With GGA-PBE, we obtain for RuBC in P6₃mc a density of states within about 0.2 eV of the Fermi energy of 0.584 states/eV per atom.
Calculations on CoNi3GeSi3 in Pm (+2.4% biaxial strain in the (001) plane) with DFT-LDA yield a density of states within about 0.2 eV of the Fermi energy of 0.283 states/eV per atom, a strain-induced change in total energy of 12.63 meV/atom and an average in-plane normal stress (+ tensile, − compressive) of 6.934 GPa.
With rev-vdW-DF2, we obtain for AlBAs₂ in C2/m (at the lattice parameters of AlBSb₂) a density of states within about 0.2 eV of the Fermi energy of 0.421 states/eV per atom.
With GGA-PBEsol, we obtain for TmCo₃Ag₂ in P6/mmm a density of states within about 0.2 eV of the Fermi energy of 2.462 states/eV per atom, a degree of spin polarisation around EF of -24.45 % and a largest on-site spin moment of 1.565 μB.
With vdW-DF2, we obtain for Ca₂HfRuO₆ in C2/m (at the lattice parameters of Sr₂HfRuO₆) a density of states within about 0.2 eV of the Fermi energy of 0.397 states/eV per atom, a degree of spin polarisation around EF of -99.95 % and a largest on-site spin moment of 1.391 μB.
Calculations on zinc-blende SnGe (under biaxial strain of +3% in the (001) plane, other dimensions fixed) with RPBE yield a density of states within about 0.2 eV of the Fermi energy of 0.096 states/eV per atom, a strain-induced change in total energy of 15.15 meV/atom and an average in-plane normal stress (+ tensile, − compressive) of 2.435 GPa.
With optB86b-vdW, we obtain for Ta4Al3Ru in Im-3m a density of states within about 0.2 eV of the Fermi energy of 0.950 states/eV per atom.
With PBE+rVV10L, we obtain for HfNbGe₄ in F222 a density of states within about 0.2 eV of the Fermi energy of 0.319 states/eV per atom.
Calculations on NiCuIn₄ in I422 (at the lattice parameters of AgCuIn₄) with GGA-PBE (remark: doubtful: the k-mesh, or the interpolation on it, may be too coarse) yield a density of states within about 0.2 eV of the Fermi energy of 0.549 states/eV per atom.
Calculations on TiS2 in P-3m1 with GFN1-xTB (tight binding) (remark: doubtful: it relaxed to a cell whose proportions differ from the given one's by over 8%) yield a density of states within about 0.2 eV of the Fermi energy of 0.361 states/eV per atom and a Fermi velocity averaged over the Fermi surface of 1.003 10⁵ m/s.
With r2SCAN+D4, we obtain for InAlBi₂ in R3̄m a density of states within about 0.2 eV of the Fermi energy of 0.584 states/eV per atom and a Fermi velocity averaged over the Fermi surface of 8.337 10⁵ m/s.
With DFT-LDA, we obtain for InGa₅P₄ in R3m a density of states within about 0.2 eV of the Fermi energy of 0.065 states/eV per atom.
With PBE+SOC, we obtain for In in I4/mmm a density of states within about 0.2 eV of the Fermi energy of 0.436 states/eV per atom and a Fermi velocity averaged over the Fermi surface of 15.06 10⁵ m/s.
With r²SCAN, we obtain for MoSbF in P-6m2 a density of states within about 0.2 eV of the Fermi energy of 0.775 states/eV per atom, a degree of spin polarisation around EF of 54.97 % and a largest on-site spin moment of 1.778 μB.
With GGA-PBEsol, we obtain for delta-VN a density of states within about 0.2 eV of the Fermi energy of 0.824 states/eV per atom, a Fermi velocity averaged over the Fermi surface of 4.503 10⁵ m/s, a shear modulus (VRH average) of 172.8 GPa, an aggregate Young's modulus Y (VRH) of 444.1 GPa, a second-order elastic constant C12 of 170.5 GPa and a second-order elastic constant C44 of 130.2 GPa. In experiments on it, the shear modulus is 159 GPa (isotropic average) and the Young's modulus is 357 GPa (NaCl type). In experiments on VN (Fm-3m), the C12 is 135 GPa (film, line-focus acoustic microscopy). In experiments on VN (cubic, Fm-3m), the C44 is 132 GPa (epitaxial single-crystal film on MgO(001), 2.6 um thick, SAW velocity directional variation).
With GGA-PBE, we obtain for Co₂Ni₂TiGe in P3m1 (at 5 GPa) a density of states within about 0.2 eV of the Fermi energy of 0.714 states/eV per atom.